Formula	Space group	Case	Functional	Remark	Result	measured
SiGe	Imm2	-	evGW0@r2SCAN	-	calculated smallest direct gap 0.794 eV	-
rhombohedral ScAgS2	R-3m, no. 166	-	optB86b-vdW	-	calculated smallest direct gap 1.605 eV	-
Na2LaO6I	R-3	+1% biaxial strain in the (11-20) plane	DD-PBE0	-	calculated smallest direct gap 5.871 eV	-
trigonal Zn4S3Te	P3m1, no. 156	-	LDA	doubtful: the gap is so narrow that the bands may be crossed or inverted	calculated smallest direct gap 0.090 eV	-
LaY2F3At6	Cm	-	DD-RSH-CAM	-	calculated smallest direct gap 3.591 eV	-
orthorhombic Ag2GeS3	Cmc2_1, no. 36	-	TPSSh	-	calculated smallest direct gap 1.433 eV	smallest direct gap = 2.13 eV (powder, UV-vis diffuse reflectance)
wolframite-type MgWO4	P2/c	+1.12% shear strain between [100] and [010]	HSEsol	-	calculated smallest direct gap 4.868 eV	unstrained MgWO4 (wolframite, monoclinic, P2/c): band gap = 4.06 eV
cristobalite-type PNO	I2_12_12_1, no. 24	-	HSE06	-	calculated smallest direct gap 7.273 eV	-
wurtzite CdS	P63mc	+0.75% shear strain between [0001] and [1-100]	vdW-DF-cx	-	calculated smallest direct gap 1.254 eV	unstrained CdS (P63mc): band gap = 2.4 eV (bulk)
monoclinic HgTl2PbBr4	C2/m, no. 12	(010) plane strained biaxially by -1.5%	HSE06	-	calculated smallest direct gap 2.899 eV	-
wurtzite gallium mononitride	-	uniaxial strain ∥ [11-20]: +2.4%	DD-r2SCANH	-	calculated smallest direct gap 3.380 eV	unstrained GaN (wurtzite, P63mc): band gap = 3.5 eV (300 K)
tetragonal Sr2PdH4	I4/mmm, no. 139	same cell size and shape as Ba2PdH4	HSE06	-	calculated smallest direct gap 1.831 eV	-
rhombohedral dibismuth tritelluride	-	uniaxial strain ∥ [11-20]: -1.5%	HSE06+D3(BJ)	-	calculated smallest direct gap 0.602 eV; energy relative to the unstrained cell 1.272 meV/atom; uniaxial stress, positive in tension -0.846 GPa	unstrained Bi2Te3 (R-3m): smallest direct gap = 0.18 eV
orthorhombic In2Al2As3Sb	Pmm2, no. 25	-	LDA	-	calculated smallest direct gap 0.180 eV	-
LuTeF	R-3m	-	HSE06	-	calculated smallest direct gap 1.695 eV	-
Au2CaSiSe2Te2	C2	-	HISS+SOC	doubtful: the cell's symmetry or starting geometry may have kept it from a lower structure	calculated smallest direct gap 0.957 eV	-
trigonal SnPtS4	P-3m1, no. 164	at a pressure of 0.5 GPa	PBE0	-	calculated smallest direct gap 2.875 eV	-
Sr3MoO6	C2/m	-	DD-RSH-CAM	-	calculated smallest direct gap 4.944 eV	-
rhombohedral tungsten(IV) sulfide	-	sheared by +3.6% between the [11-20] and [1-100] axes	HSEsol	-	calculated smallest direct gap 2.405 eV	unstrained WS2 (3R, R3m): smallest direct gap = 2.06 eV (77 K, A exciton transition energy, exciton binding not added)
rhombohedral dilithium cyanamide (Li2CN2)	R-3m, no. 166	-	SCAN	-	calculated smallest direct gap 4.611 eV	-
orthorhombic sodium metaborate (NaBO2)	Cmc2_1, no. 36	uniaxial strain ∥ [010]: -1.5%	WC	-	calculated smallest direct gap 4.372 eV	-
tetragonal Ca3Ti2O7	I4/mmm, no. 139	-	HSE06	-	calculated smallest direct gap 3.889 eV	Ca3Ti2O7 (Cmc21): band gap = 3.94 eV (single crystal, 300 K, optical absorption)
trigonal LiCdBiF6	P3, no. 143	-	LDA (VWN)	-	calculated smallest direct gap 4.775 eV	-
tetragonal MgZnO2	P-4m2, no. 115	+2% biaxial strain parallel to (001), zero out-of-plane strain	HSE06	-	calculated smallest direct gap 3.338 eV	MgZnO2 (alloy, P63mc): band gap = 4.5 eV (film)